Br (bromine) (space group C2/m) | HISS | calculated band gap 2.00 eV
PbGe3SSe3 (space group Cm) | TPSSh | calculated band gap 0.51 eV
InFe2Nb2 (space group P4/mbm) | optB88-vdW | calculated band gap 0.00 eV
delafossite NbCuN2 | LDA (remark: doubtful: the gap is so narrow that the bands may be crossed or inverted) | calculated band gap 0.13 eV [experiment: optical gap = 1.3 eV (optical absorption onset)]
VNbCu2O6 (space group R3), -3% uniaxial strain along [0001] | r2SCAN | calculated band gap 0.80 eV
AtIBr2 (space group Cmc2_1) | rev-vdW-DF2 | calculated band gap 0.49 eV
Cr2Ta4C3 (space group P3m1) | HISS+SOC | calculated band gap 0.00 eV
Ta2Bi4O11 (space group P-1) | HSE06 | calculated band gap 4.01 eV
AlIn5P4Sb2 (space group Pmm2) | PBEsol (remark: doubtful: the gap is so narrow that the bands may be crossed or inverted) | calculated band gap 0.03 eV
Mg2PbSe2Te (space group Immm) | HSE06 | calculated band gap 1.07 eV
HgCd2MgTe4 (space group P3m1), P3m1 order with 40% unlike pairs | HSE06 (remark: doubtful: two programs disagree under PBEsol) | calculated band gap 1.13 eV
VNi2Al (space group P4/mmm), +2% biaxial strain in the (001) plane, other dimensions held | r2SCAN | calculated band gap 0.00 eV [experiment: unstrained VNi2Al (Heusler, Fm-3m): band gap = 0 eV (a metal, no gap)]
CuPt4Ir3 (space group P4/mmm) | optB88-vdW | calculated band gap 0.00 eV
CsHgN3O6 (space group R3), -3% biaxial strain in the (0001) plane | PBEsol+D3(BJ) | calculated band gap 1.11 eV
GeSe2 (germanium diselenide) (space group Fdd2), -2.4% biaxial strain in the (100) plane | HSE06 | calculated band gap 2.54 eV [experiment: unstrained GeSe2 (amorphous): optical gap = 2.24 eV (298 K, approximate)]
LaB6 (lanthanum hexaboride) (space group Pm-3m) | HISS | calculated band gap 0.00 eV
La8AsP3Sb4 (space group I4/mmm), on the lattice of Y8AsP3Sb4 | HSE06 | calculated band gap 0.00 eV
TiW2ZrC4 (space group C2/m), +2.4% biaxial strain in the (001) plane, other dimensions held | r2SCAN | calculated band gap 0.00 eV
hexagonal CsVCl3 (space group P63/mmc) | HSE06 | calculated band gap 3.14 eV
Mg2NbZr3C2 (space group P-3m1), P3m1 order with 0% unlike pairs | LDA | calculated band gap 0.00 eV
CoN (space group F-43m) | HSE06 | calculated band gap 0.00 eV
ZnGeAs2 (zinc germanium arsenide) (space group P-4m2) | HSE06 (remark: doubtful) | calculated band gap 0.25 eV [experiment: ZnGeAs2 (chalcopyrite, I-42d): band gap = 1.16 eV]
Ga3In5Se7S (space group P3m1) | HSE12s | calculated band gap 1.38 eV
InTa8 (space group I4/mmm) | revTPSS | calculated band gap 0.00 eV